## hexagonal BaPd2Cu3 [P6/mmm, hexagonal]
HSE06 hybrid DFT results
computed band gap: 0.0 eV

## Al2RuPd [Fm-3m], on the lattice of Hf2RuPd
DFT (PBEsol) results
computed band gap: 0.0 eV

## monoclinic Cu2In [C2/c, monoclinic], +1.2% (010) biaxial strain
HSE06 hybrid DFT results
computed band gap: 0.0 eV

## tetragonal Sn4S2SeTe [I-4m2, tetragonal], 1.5 GPa
HSE06 hybrid DFT results
computed band gap: 0.0 eV

## trigonal W4Se5Te3 [P3m1, trigonal]
optB86b-vdW results
computed band gap: 0.6 eV

## B3AlP2As2 [R3m]
HSE06 hybrid DFT results
computed band gap: 0.0 eV

## thallium indium disulfide-II [R-3m, rhombohedral]
r2SCAN meta-GGA results
computed band gap: 1.0 eV
expt.: TlInS2 (layered, C2/c): band gap = 2.28 eV (fundamental absorption edge)

## tetragonal InBSb2 [P-4m2, tetragonal], +1.6% axial strain along [001] at fixed cross-section
HISS+SOC results
computed band gap: 0.0 eV

## trigonal WTiSe3Te [P3m1, trigonal], -4.5% (0001) biaxial strain
HSE06+D3(BJ) results
computed band gap: 0.0 eV

## monoclinic SnPtS2SeTe [Cm, monoclinic]
HISS results
computed band gap: 0.9 eV

## trigonal SrSbAsO6 [P312, trigonal], using the BaSbAsO6 cell parameters
HSE06 hybrid DFT results
computed band gap: 4.7 eV

## monoclinic BaSrScNbO6 [Cm, monoclinic], +1% (001) biaxial strain
evGW@r2SCAN results
computed band gap: 5.2 eV

## NbPtGa [F-43m]
HSE06 hybrid DFT results
computed band gap: 1.1 eV

## HfNi2Ge [P63/mmc]
GAM results
computed band gap: 0.0 eV

## cubic Mg3NSb [Pm-3m, cubic]
B3PW91 results
computed band gap: 1.9 eV
expt.: Mg3NSb (Pm-3m): smallest direct gap = 1.3 eV (film, 295 K, optical absorption onset)

## rhombohedral Pb3GeSe4 [R-3m, rhombohedral], using the Pb3SnSe4 cell parameters
LC-ωPBE results
computed band gap: 5.1 eV